First-principles data

compound  space group  case  theory  remark  result  measured
rhombohedral BaTiO₃  -  +3% biaxial strain in the (0001) plane, other dimensions held  PET-OMAD-S (machine-learned potential)  -  total energy per atom referenced to zero strain 20.66 meV/atom; ⟨σ_∥⟩ (tension positive) 7.935 GPa  -
ZnSe  P3m1  -  PBE  -  conduction-band effective mass 0.09 m_0  ZnSe (zincblende, F-43m): electron mass 0.14 m_e (300 K)
AlN  -  nanosheet  r2SCAN  -  VBM depth below vacuum 5.55 eV  -
L12 Au₃Ag  -  -  PBEsol  -  volumetric mass density 16.99 g/cm³; avg. NN distance r_NN 2.891 angstrom; a 4.088 angstrom; average nearest-neighbor distance at the 12-coordinate Ag site 2.891 angstrom  -
CoO  R3m  -3% biaxial strain in the (0001) plane, other dimensions held  PBEsol  -  avg. NN distance r_NN 1.841 angstrom  -
Ta₃C₂Si  P6₃/mmc  -  PBEsol  -  average DOS within approximately ±0.4 eV of the Fermi level 0.433 states/eV per atom  -
ordered Ge₀.₇₅Si₀.₂₅O₂  Cmmm  +1.5% biaxial strain in the (100) plane  PBE  -  calculated energy gap 1.50 eV  -
Mg₂PBr  R3m  -  SevenNet-l3i5+D3(BJ) (machine-learned potential)  -  incompressibility 44 GPa  -
BaPbPI  Pmm2  -  PBEsol+D3(BJ)  -  volume 44.5 Å³ per atom  -
ordered Mg₀.₅Zn₀.₅O  P3m1  P3m1 order with 17% unlike pairs  LDA  doubtful: it includes the strain energy of another functional's geometry  energy relative to the P3m1 ordering with 33% unlike pairs 2.242 meV/atom  -
HfMoO4  P4/mmm  -  PBE0@PBE  not the ground state  net magnetization 0.33 Bohr magnetons per atom  -
wurtzite AlP  P63mc  +2% biaxial strain in the (0001) plane  MACE-MPA-0 (machine-learned potential)  -  softest optical mode frequency at q = 0 (negative if unstable) 110.1 1/cm  -
Al₃B₅N₈  Imm2  at 3 GPa  MACE-MPA-0+D3(BJ) (machine-learned potential)  -  volume 8.8 Å³ per atom  -
Ta₂O₅  Pmmn  at 3 GPa  PBE  -  volume 14.0 Å³ per atom  Ta2O5 (Pmmm) at ambient pressure: volume 12.73 Å³/atom (diffraction)
Cs₄Mn₃ZnF₁₂  R3̄m  -  r2SCAN  -  maximum spin magnetic moment on a single atom 4.610 μB  -
CuBiS₂  P3m1  -  rev-vdW-DF2  -  average DOS within approximately ±0.2 eV of the Fermi level 0.541 states/eV per atom; mean carrier speed at the Fermi energy 3.465 10⁵ m/s  -